According to WC, BaPbCl6 in R-3m, rhombohedral has a mean electron mass of 0.22 electron masses. In experiments on KMnAs (P4/nmm), the ordered moment is 4.03 μB (for Mn, at 14 K, by neutron diffraction). At the r2SCAN meta-GGA level, KMnAs in P4/nmm, tetragonal shows a shear modulus (Hill average) of 20.86 GPa, a Young's modulus (Hill average) of 50.76 GPa, a largest spin moment on one atom of 4.033 μB, a Poisson's ratio (Hill average) of 0.216 and a longitudinal speed of sound in a polycrystal of 3.904 km/s. According to SevenNet-0 (machine-learned potential), CaMgO2 in R-3m, rhombohedral has an energy relative to the P4/mmm order of -60.53 meV/atom. At the DFT (PBE) level, ordered Hf0.5Ti0.5FeH in Amm2, orthorhombic (under biaxial strain of -0.8% in the (001) plane) shows a volume of 10.3 Å³ per atom. At the DFT (PBEsol) level, HfNiSi4 in P2/c (at 9 GPa) shows a density of 7.344 g/cm³, a mean distance to the nearest neighbour of 2.456 Å, a shortest distance from Ni to its first shell of neighbours of 2.354 Å, a longest distance from Ni to its first shell of neighbours of 2.592 Å and a change in volume of -9.909 %. According to DFT (PBEsol), ordered Sc0.5Al0.25Ga0.25N in P3m1, trigonal (uniaxial strain ∥ [1-100]: -1.2%) has a hole mass (harmonic mean over directions) of 3.944 m_e, an energy relative to the unstrained cell of 0.930 meV/atom and a uniaxial stress, positive in tension of -2.105 GPa. According to GFN1-xTB (tight binding), CuPt-ordered InP0.5As0.5 in R3m, rhombohedral (under biaxial strain of +1.5% in the (0001) plane) has an energy relative to the unstrained cell of 3.748 meV/atom and a mean in-plane stress, positive in tension of 1.458 GPa. According to MACE-MPA-0 (machine-learned potential), CuNi3In2 in P-6m2, hexagonal has a volume of 16.3 Å³ per atom.